Ge$_{3}$V$_{5}$ (#193) was studied in r²SCAN, where its density ρ equals 6.85 g/cm^3, its signed distance to the hull of all other phases (positive above) equals 39 meV/atom, its cohesive energy per atom equals 4.76 eV per atom and its DOS(E$_{F}$) equals 0.69 per eV per atom.
Within r2SCAN, quasi-harmonic to first order, Hf$_{3}$Ni$_{2}$Ti (#227) is found to have a mean linear thermal expansion coefficient at 300 K from r2SCAN of 10.7 ppm/°C, a mean α$_{L}$ (r²SCAN, 300–1000 K) of 11.1 ppm/°C, a r2SCAN-calculated mean Grüneisen constant at 300 K of 1.82 and a r2SCAN thermal pressure coefficient at 300 K of 4.39 MPa/K.
Within HSE06, CdTe3 (Cc) is found to have a calculated minimum direct band gap of 1.09 eV.
Cd$_{2}$GeMgSe$_{2}$Te$_{2}$ (#156) was studied in r²SCAN, where its ε$_{elec}$ from r2SCAN equals 10.11.
Within GGA-PBEsol, N$_{4}$NbZr$_{3}$ (#221) is found to have a phonon-limited resistivity along the most conductive direction at 300 K of 20.48 μΩ-cm, a resistivity anisotropy ρ$_{max}$/ρ$_{min}$ of 1.00, an electron-phonon resistivity at 77 K in the Ziman approximation of 3.18 μΩ-cm, a phonon-limited TCR at 300 K of 0.384 % per K, a Drude relaxation time at 300 K of 3.1 fs and a DFT-PBEsol intraband plasma frequency of 8.84 eV.
Within perturbation theory (r2SCAN), AlInP$_{2}$ (#122) (temperature: 300, bands: hse06, carriers: holes, doping: 19) is found to have an ion-clamped dielectric constant passed to AMSET of 8.3.
Within r²SCAN, the (21-31) facet of Au$_{5}$Na$_{3}$S$_{4}$ (#166) (remark: perhaps lowered by a distortion) is found to have a γ$_{surf}$ of 0.40 J/m^2.
Within r2SCAN+U, Gd7ScMo6O30 (R-3) is found to have a B$_{0}$ of 142 GPa.
Within HSE06 with spin-orbit coupling, gamma-glycine (C2H5O2N) (P31) is found to have a HSE06 spin splitting at the conduction band minimum of 0.000 meV, a HSE06 band gap including spin-orbit coupling of 6.87 eV, a VBM spin splitting (HSE06) of 2 meV, a linear-in-k spin-splitting parameter of the conduction band edge from HSE06 of 0.00 eV Å, a direct–fundamental bandgap difference ΔE$_{g}$ in HSE06 with SOC of 0.08 eV and a HSE06 VBM valley splitting of 2 meV. Experimentally, it has an optical gap of 4.86 eV (UV-vis transmission).
Within r²SCAN, the (101) surface of CsLiWO4 (I-4) (remark: perhaps lowered by a distortion) is found to have a γ$_{surf}$ of 0.44 J/m^2.
Co$_{2}$Li (#227) was studied in r²SCAN, where its heat of formation equals 0.20 eV per atom.
Within HSE06+D3, Sc2C (P-3m1) is found to have a density ρ of 3.29 g/cm^3 and a signed distance to the hull of all other phases (positive above) of 61 meV/atom.